## Mn3Ir5 (Cmmm, no. 65), neutral V_{Ir}
r²SCAN results
change in net spin moment caused by a single vacancy: 0.84 μ_B

## ErRh4Ge6 (I-42m)
r²SCAN results
heat of formation: -0.60 eV/atom

## PrIrI (P-3m1, no. 164)
r2SCAN+D4 results
elongation of the equilibrium morphology: 1
equilibrium morphology flatness: 10.26
dominant facet family's share of the equilibrium crystal shape (ECS) area: 84 %
average surface energy γ_avg of the Wulff particle: 0.22 J m-2
equilibrium morphology sphericity: 0.44

## MgIn2N2 (R-3m, no. 166), V_{N}
the study of a defect (r2SCAN, against HSE06's band edges) results
defect formation energy E_f (E_F at midgap, most favorable chemical potentials): 0.34 eV

## Ba6Y2Al4O15 (P2/c, no. 13)
r²SCAN results
V/N: 15.7 A^3/atom

## CuNb2Te4 (P21/m)
r2SCAN+rVV10 results
V/N: 24.8 A^3/atom

## Hf2Mn (Fd-3m, no. 227)
r²SCAN results
V/N: 19.1 A^3/atom

## Ag2SiO3 (P212121, no. 19)
the study of doping limits (r2SCAN, against HSE06's band edges) results
n-type pinning energy below the CBM: 0.26 eV
p-type Fermi-level pinning energy above the valence-band maximum: -0.35 eV
lower of the n-type and p-type doping limits: -0.35 eV

## Hf36CuSn18P17 (P-3m1, no. 164)
r²SCAN results
computed bandgap energy: 0.00 eV

## InGaSe3 (P61, no. 169), (11-20) surface plane
r²SCAN results
VBM depth below vacuum: 5.98 eV

## Mn2FeGe5 (P-4n2, no. 118), Nb as a dilute alloying solute
r²SCAN results
solution energy of Nb: -0.74 eV
E_sol(Nb) at the solubility limit: 0.25 eV
Nb-induced volume change per dopant atom: 18.6 Å³

## BaPr2CuO5 (P4/mbm, no. 127), (110) surface plane
r2SCAN+rVV10 results
remark: may be polar
surface energy: 1.49 J m-2

## MgIn2S4 (R-3m)
rev-vdW-DF2 results
V/N: 24.0 A^3/atom
measured: MgIn2S4 (Fd-3m): volume 21.80 Å³/atom (diffraction)

## Sc3GeN2 (P63/mmc, no. 194), Cu_{i}
r²SCAN results
binding energy of an extra copper atom to the host lattice: -0.89 eV
ΔV on adding one Cu atom: 9.9 Å³
Δμ_tot of the cell upon incorporation of a single Cu atom: 0.00 μ_B

## BaAg2SnS4 (P3121)
HSE results
computed E_g (direct): 2.15 eV
bandgap calculated with spin–orbit coupling (SOC): 1.95 eV
measured: BaAg2SnS4 (orthorhombic, I222): band gap 1.88 eV (single crystal)

## BaCaO2 (Pnma, no. 62)
the study of doping limits (r2SCAN, against HSE06's band edges) results
n-type pinning energy below the CBM: -0.12 eV
p-type Fermi-level pinning energy above the valence-band maximum: 0.24 eV

## CuSO4 (Pnma, no. 62)
r²SCAN results
B_0: 70 GPa

## Sc3Ag4Al4 (Immm)
LDA results
computed bandgap energy: 0.00 eV

## Mo8Zn56N (F-43m, no. 216), treated as non-magnetic
r²SCAN results
density ρ: 8.00 g cm⁻³
cohesive energy E_c: 2.01 eV/atom
electronic DOS g(E_F): 0.229 per eV per atom

## Lu3AlO6 (Cmc21, no. 36), (110) surface plane, on: cation
r²SCAN results
NH3 adsorption energy at a metal or metalloid cation site: -1.08 eV

## Cu2ZnSiTeS3 (Cm, no. 8), (001) surface plane
r²SCAN results
surface energy: 0.42 J m-2

## Co7Ni5 (Pmm2)
r²SCAN results
heat of formation: 0.01 eV/atom

## Cd4OS3 (Pmn21), Na on Cd's site
the study of a defect (r2SCAN, against HSE06's band edges) results
defect formation energy E_f (E_F at midgap, most favorable chemical potentials): 1.61 eV

## BiGaO4 (Cmmm, no. 65), (021) surface plane
r²SCAN results
surface energy: 0.91 J m-2

## Rb2Y2B2TeO10 (P21/c, no. 14)
r²SCAN results
heat of formation: -2.61 eV/atom

## KCdGeAs2 (P-1)
r2SCAN+rVV10 results
B_0: 29 GPa

## CaIn2P2 (P63/mmc, no. 194)
HSE results
computed E_g (direct): 1.26 eV

## BaBi3 (Pm-3m, no. 221), (111) surface plane
r²SCAN results
remark: perhaps lowered by a distortion
surface energy: 0.31 J m-2

## K2NiF4-type Sr2ZrO4
r2SCAN+rVV10 results
magnetization M: 0.00 μB per atom

## LaZn11 (I41/amd, no. 141)
r²SCAN results
heat of formation: -0.27 eV/atom
measured: formation enthalpy -257 kJ/mol (give or take 0.024, at 298 K, by solution calorimetry in tin)

## TiIr (P4/mmm, no. 123)
r²SCAN results
density ρ: 13.41 g cm⁻³
cohesive energy E_c: 6.84 eV/atom
electronic DOS g(E_F): 0.932 per eV per atom

## NbNiTe5 (Cmcm, no. 63)
r2SCAN+rVV10 results
shear modulus μ: 19 GPa
Young's modulus (Y): 48 GPa